Calculations on the (100) surface of GeSc2Se2Te2 in Imm2 (8.4 Å film) with optB88-vdW (remark: doubtful: it includes the strain energy of another functional's geometry) yield a surface energy σ of 0.39 J m-2.
With DFT-PBE, we obtain for hcp Al in P63/mmc an atomic volume of 16.6 Å3/atom. As measured, Al (Fm-3m) has a volume of 16.41 Å³/atom (diffraction).